[LAK] NbW in #221: average DOS within approximately ±0.4 eV of the Fermi level = 0.717 states/eV per atom, enthalpy of mixing ΔH_mix with respect to pure Im-3m niobium and Im-3m tungsten = -7.164 meV/atom
[DFT-LDA] Ti3RuOs2 in #164: average DOS within approximately ±0.4 eV of the Fermi level = 0.246 states/eV per atom, Voigt–Reuss–Hill shear modulus = 133.9 GPa, VRH Young's modulus = 344.8 GPa, highest zone-center phonon frequency of the computed cell = 304.9 cm-1, excess enthalpy over a mechanical mixture of Pm-3m TiOs and Pm-3m TiRu = -0.525 meV/atom, VRH Poisson's ratio = 0.288
[RPBE] SnW3O8 in #71: average DOS within approximately ±0.4 eV of the Fermi level = 0.426 states/eV per atom
[SCAN] Ti2FeRe in #123: average DOS within approximately ±0.4 eV of the Fermi level = 0.629 states/eV per atom
[DFT-LDA] LaPd2Pb in P4/mmm: average DOS within approximately ±0.4 eV of the Fermi level = 0.525 states/eV per atom, Voigt–Reuss–Hill shear modulus = 20.27 GPa, VRH Young's modulus = 57.06 GPa, highest zone-center phonon frequency of the computed cell = 131.2 cm-1, VRH Poisson's ratio = 0.408, aggregate compressional wave velocity V_P = 3.420 km s⁻¹
[DFT (PBEsol)] Mg3PbS4 in Pm-3m: average DOS within approximately ±0.4 eV of the Fermi level = 0.032 states/eV per atom, Voigt–Reuss–Hill shear modulus = 43.02 GPa, VRH Young's modulus = 107.2 GPa, highest zone-center phonon frequency of the computed cell = 259.3 cm-1, excess enthalpy over a mechanical mixture of Fm-3m PbS and Fm-3m MgS = 147.0 meV/atom, VRH Poisson's ratio = 0.245
[DFT-LDA] CdO in Fm-3m (remark: doubtful): average DOS within approximately ±0.4 eV of the Fermi level = 0.049 states/eV per atom
[DFT (PBE)] rock-salt ScSe in #225: average DOS within approximately ±0.4 eV of the Fermi level = 0.624 states/eV per atom
[DFT (PBE)] cubic TiC: average DOS within approximately ±0.4 eV of the Fermi level = 0.164 states/eV per atom, direction-averaged Drude plasma frequency = 3.585 eV, ρ_0λ averaged over transport directions = 23.48 10⁻¹⁶ Ω m²
[DFT (PBE)] Y2SeS in P4/mmm: average DOS within approximately ±0.4 eV of the Fermi level = 0.440 states/eV per atom
[DFT (PBEsol)] BeRh in #221: average DOS within approximately ±0.4 eV of the Fermi level = 0.620 states/eV per atom, Voigt–Reuss–Hill shear modulus = 114.4 GPa, VRH Young's modulus = 294.3 GPa, c11 = 404.9 GPa, c12 = 141.2 GPa, c44 = 104.1 GPa
[DFT (PBEsol)] fcc Li: average DOS within approximately ±0.4 eV of the Fermi level = 0.476 states/eV per atom, direction-averaged Drude plasma frequency = 6.649 eV, ρ_0λ averaged over transport directions = 9.365 10⁻¹⁶ Ω m² [experiment: Li (Im-3m): plasma energy 6.4 eV (Drude fit to optical data)]
[DFT (PBEsol)] AlB2-type MgB2: average DOS within approximately ±0.4 eV of the Fermi level = 0.226 states/eV per atom, Voigt–Reuss–Hill shear modulus = 124.4 GPa, VRH Young's modulus = 293.1 GPa, c11 = 434.6 GPa, c12 = 65.65 GPa, c13 = 32.45 GPa [experiment: shear modulus 115.3 GPa (ceramic, resonant ultrasound spectroscopy), Young's modulus 272.5 GPa (ceramic, resonant ultrasound spectroscopy)]
[PW91] rock-salt YS in Fm-3m: average DOS within approximately ±0.4 eV of the Fermi level = 0.419 states/eV per atom
[DFT (PBE)] Ti2MoB6 in R-3m: average DOS within approximately ±0.4 eV of the Fermi level = 0.300 states/eV per atom, Voigt–Reuss–Hill shear modulus = 234.4 GPa, VRH Young's modulus = 547.3 GPa, highest zone-center phonon frequency of the computed cell = 874.0 cm-1, excess enthalpy over a mechanical mixture of P6/mmm MoB2 and P6/mmm TiB2 = -36.02 meV/atom, VRH Poisson's ratio = 0.167
[DFT-LDA] ScAu in R-3m: average DOS within approximately ±0.4 eV of the Fermi level = 0.862 states/eV per atom